First-principles data

| compound | space group | case | functional | calculated smallest direct band-gap energy Eg,dir [eV] | experiment |
|---|---|---|---|---|---|
| cubic perovskite caesium tin chloride | - | - | DFT (r2SCAN) | 0.99 | band gap 2.83 eV (cubic perovskite, powder, 300 K, UV-visible diffuse reflectance) |
| beta-ruthenium tetraphosphide | P1̄ | based on the r2SCAN crystal structure | G₀W₀@HSE06 | 2.03 | band gap 0.64 eV (h, triclinic, powder, 400 to 550 K, thermal gap, twice the resistivity activation energy, resistivity vs temperature) |
| PbCu2O2 | C2/c | - | HSEsol | 1.78 | band gap 1.7 eV (powder, optical measurement) |
| vacancy-ordered double perovskite cesium hexabromotellurate(IV) | - | after r2SCAN+rVV10 structural relaxation | DD-RSH-CAM with spin-orbit coupling | 3.59 | - |
| diaspore (aluminium oxide hydroxide) | - | - | vdW-DF-cx | 5.89 | - |
| cubic sodium iodide | Fm3̄m | - | vdW-DF3-opt2 | 3.59 | band gap 5.8 eV |
| Bi7O5F11 | C2 | on the r2SCAN structure | HSE06 with spin-orbit coupling | 4.75 | band gap 4.05 eV (UV-vis diffuse reflectance) |
| monoclinic KSb | P2₁/c | after r2SCAN+rVV10 structural relaxation | G₀W₀@r2SCAN, plus r2SCAN's shift by spin-orbit coupling | 1.55 | band gap 0.9 eV |
| hexagonal potassium enneahydridorhenate | P6̄2m | based on the r2SCAN crystal structure | CAM-B3LYP | 9.57 | - |
| delafossite silver indium oxide | - | based on the r2SCAN crystal structure | G₀W₀@r2SCAN | 2.73 | smallest direct gap 3.0 eV (3-layer polytype, powder, diffuse reflectance) |
| monoclinic In₂Li₂GeS₆ | Cc | - | rev-vdW-DF2 | 1.87 | band gap 3.45 eV (powder) |
| tetragonal YNaTe₄O₁₀ | P4₂/nbc | based on the r2SCAN crystal structure | r2SCANh | 4.45 | - |
| rhombohedral AgAsSe₂ | R3̄m | based on the r2SCAN crystal structure | HISS | 1.47 | AgAsSe2 (rocksalt (B1), Fm-3m): band gap 0.9 eV |
| gamma-CuBr | F-43m | on the r2SCAN structure | hybrid DFT (HSE06) | 2.20 | band gap 3.05 eV (zinc blende, 298 K) |
| monoclinic NaAsS₂ | P2₁/c | based on the r2SCAN crystal structure | G₀W₀@r2SCAN, plus r2SCAN's shift by spin-orbit coupling | 2.52 | band gap 2.23 eV |
| cubic cobalt(II,III) sulfide | Fd3̄m | - | HSEsol | 2.07 | - |
| cotunnite-type strontium dihydride | Pnma | - | HSEsol | 4.77 | - |
| orthorhombic InYBa₂Se₅ | Cmc2₁ | - | revPBE+D3 | 1.19 | band gap 2.31 eV (powder, diffuse reflectance) |
| orthorhombic ZrCuRbS₃ | Cmcm | - | RPBE | 0.69 | band gap 1.44 eV (diffuse reflectance) |
| scheelite-type zirconium orthogermanate | - | - | hybrid DFT (HSE06) | 5.98 | - |
| γ-trigermanium tetranitride | Fd3̄m | - | MS2 | 2.58 | - |
| orthorhombic hexacarbonylchromium(0) | Pnma | - | r2SCANh | 4.63 | - |
| cubic ZnLi₂Ge | F4̄3m | based on the r2SCAN crystal structure | mTASK | 1.61 | - |
| perovskite barium zirconium trisulfide | Pnma | - | PBE+D3 | 1.02 | band gap 1.78 eV (powder, diffuse reflectance) |
| orthorhombic Zn₂BaAs₂ | - | based on the r2SCAN crystal structure | DD-r2SCANH with spin-orbit coupling | 0.80 | - |
| YGG (YGG) | - | - | DFT (PBE) | 3.38 | optical gap 5.93 eV (8 K, host exciton peak) |
| tetragonal Cu₂SrO₂ | I4₁/amd | based on the r2SCAN crystal structure | B3LYP | 3.69 | band gap 3.3 eV (298 K) |
| tetragonal FeBaSi₄O₁₀ | P4/ncc | - | vdW-DF2 | 1.36 | - |
| orthorhombic CuLa₃O₂S₃ | Pnma | based on the r2SCAN crystal structure | CAM-B3LYP | 4.66 | - |
| monoclinic V₂Ba₂Te₂O₁₁ | P2₁/m | - | rev-vdW-DF2 | 3.19 | - |
| BaAg2SnS4 | I222 | on the r2SCAN structure | r2SCAN0 | 2.83 | - |
| Ba2GdNbO6 | I4/m | - | BLYP | 3.03 | - |